Computed values

Task: estimate the hybrid DFT (HSE06) result for Na5AgAs2S8 (No. 6).
Answer: strong optical absorption onset E_onset at 10 μm⁻¹ 3.603 eV, optical reflectivity at a wavelength of 589 nm 12.61 %, optical constant n at 589 nm 2.101, optical constant n at 193 nm 2.088 and 193 nm extinction coefficient 0.891

Q: What does DFT (r2SCAN) give for InFeTa2O8 (No. 8)?
A: The strong optical absorption onset E_onset at 10 μm⁻¹ is 2.805 eV and the optical constant n at 193 nm is 2.169.

Task: estimate the hybrid DFT (HSE06) result for Cs2NaLiGe2F12 (C2).
Answer: strong optical absorption onset E_onset at 10 μm⁻¹ 9.300 eV, optical reflectivity at a wavelength of 589 nm 2.381 %, optical constant n at 589 nm 1.365, 589 nm extinction coefficient 0.000, optical constant n at 193 nm 1.429 and 193 nm extinction coefficient 0.000

Q: What does DFT (PBEsol) give for Ba2Lu2CuAgS6 (No. 38)?
A: The strong optical absorption onset E_onset at 10 μm⁻¹ is 2.989 eV, the optical reflectivity at a wavelength of 589 nm is 25.86 %, the optical constant n at 589 nm is 3.066, the 589 nm extinction coefficient is 0.088, the optical constant n at 193 nm is 2.127 and the 193 nm extinction coefficient is 1.717.

Q: What does TASK give for ZnP2 (Pna21)?
A: The strong optical absorption onset E_onset at 10 μm⁻¹ is 3.128 eV, the optical reflectivity at a wavelength of 589 nm is 25.96 %, the optical constant n at 589 nm is 3.077, the 589 nm extinction coefficient is 0.000, the optical constant n at 193 nm is 2.505 and the 193 nm extinction coefficient is 2.370.
Experiment gives ZnP2 (P41212) a refractive index of 3.115 (single crystal, at 632.8 nm, along c, 293 K).

Task: estimate the Hartree-Fock result for LiAgAl2Sn2Se8 (Imm2).
Answer: strong optical absorption onset E_onset at 10 μm⁻¹ 6.563 eV, optical reflectivity at a wavelength of 589 nm 13.16 %, optical constant n at 589 nm 2.139, 589 nm extinction coefficient 0.000, optical constant n at 193 nm 2.716 and 193 nm extinction coefficient 0.009

Task: estimate the MVS result for Ge2O3 (R-3).
Answer: strong optical absorption onset E_onset at 10 μm⁻¹ 4.145 eV, optical reflectivity at a wavelength of 589 nm 11.90 %, optical constant n at 589 nm 2.053, 589 nm extinction coefficient 0.000, optical constant n at 193 nm 1.890 and 193 nm extinction coefficient 0.715

Task: estimate the hybrid DFT (HSE06) result for InGaO3 (P61).
Answer: strong optical absorption onset E_onset at 10 μm⁻¹ 4.575 eV, optical reflectivity at a wavelength of 589 nm 7.589 %, optical constant n at 589 nm 1.760, 589 nm extinction coefficient 0.000, optical constant n at 193 nm 1.837 and 193 nm extinction coefficient 0.485

Task: estimate the TASK result for KNaCdPbS4 (No. 5).
Answer: strong optical absorption onset E_onset at 10 μm⁻¹ 2.464 eV, optical reflectivity at a wavelength of 589 nm 17.98 %, optical constant n at 589 nm 2.473, 589 nm extinction coefficient 0.002, optical constant n at 193 nm 2.139 and 193 nm extinction coefficient 0.763

Q: What does GW (G0W0@r²SCAN) give for TeSe3O8 (No. 6)?
A: The strong optical absorption onset E_onset at 10 μm⁻¹ is 5.536 eV, the optical reflectivity at a wavelength of 589 nm is 11.82 %, the optical constant n at 589 nm is 2.048, the 589 nm extinction coefficient is 0.000, the optical constant n at 193 nm is 2.730 and the 193 nm extinction coefficient is 1.111.

Task: estimate the M06-2X result for Hg2MgBe2Se3Te2 (No. 8).
Answer: strong optical absorption onset E_onset at 10 μm⁻¹ 4.413 eV, optical reflectivity at a wavelength of 589 nm 16.80 %, optical constant n at 589 nm 2.389, 589 nm extinction coefficient 0.000, optical constant n at 193 nm 2.655 and 193 nm extinction coefficient 1.152

Task: estimate the DFT (PBEsol) result for BaTiAsPO8 (No. 143).
Answer: strong optical absorption onset E_onset at 10 μm⁻¹ 3.249 eV, optical reflectivity at a wavelength of 589 nm 13.66 %, optical constant n at 589 nm 2.172, 589 nm extinction coefficient 0.000, optical constant n at 193 nm 1.871 and 193 nm extinction coefficient 0.704

Q: What does DFT (r2SCAN) give for delafossite copper gallium oxide?
A: The strong optical absorption onset E_onset at 10 μm⁻¹ is 2.912 eV, the optical reflectivity at a wavelength of 589 nm is 18.57 %, the optical constant n at 589 nm is 2.515, the 589 nm extinction coefficient is 0.001, the optical constant n at 193 nm is 1.937 and the 193 nm extinction coefficient is 0.738.

Q: What does DFT (r2SCAN) give for a technetium dopant on a rhenium site in Li5ReN4 (No. 59) (sublattice concentration 1/4)?
A: The strong optical absorption onset E_onset at 10 μm⁻¹ is 3.269 eV, the optical reflectivity at a wavelength of 589 nm is 18.36 %, the optical constant n at 589 nm is 2.500, the 589 nm extinction coefficient is 0.000, the optical constant n at 193 nm is 2.011 and the 193 nm extinction coefficient is 1.159.

Q: What does DFT (r2SCAN) give for La2OSe2 (Cmcm)?
A: The strong optical absorption onset E_onset at 10 μm⁻¹ is 2.934 eV, the optical reflectivity at a wavelength of 589 nm is 23.16 %, the optical constant n at 589 nm is 2.856, the 589 nm extinction coefficient is 0.005, the optical constant n at 193 nm is 2.107 and the 193 nm extinction coefficient is 1.914.

Task: estimate the hybrid DFT (HSE06) result for Mg4Te3Se (Pm-3m).
Answer: strong optical absorption onset E_onset at 10 μm⁻¹ 3.449 eV, optical reflectivity at a wavelength of 589 nm 23.47 %, optical constant n at 589 nm 2.879, 589 nm extinction coefficient 0.006, optical constant n at 193 nm 2.445 and 193 nm extinction coefficient 2.335